According to GGA-PBEsol, Ba₂CuZnO₄ (barium copper zinc oxide) [No. 123] has a bulk modulus B0 of 74 GPa.
At the PET-OMat-S (machine-learned potential) level, TaTe4 [P4/mcc] (+1.12% shear strain between [110] and [001]) shows a softest optical mode frequency at q = 0 (negative if unstable) of 64.19 cm-1.
According to r²SCAN, monoclinic wolframite-type cupric tungstate (+1% biaxial strain in the (010) plane) (remark: not the ground state) has a cell volume per atom of 11.0 Å3/atom. When unstrained CuWO4 (P-1) is measured, the volume is 11.02 Å³/atom (diffraction).
According to GGA-PBEsol, BNbO₄ [No. 216] has an isotropic Poisson ratio (VRH) of 0.379, a vL (polycrystal) of 8.409 km s⁻¹, a transverse acoustic velocity vT in polycrystalline form of 3.711 km s⁻¹ and a Debye temperature derived from elastic moduli of 473.6 K.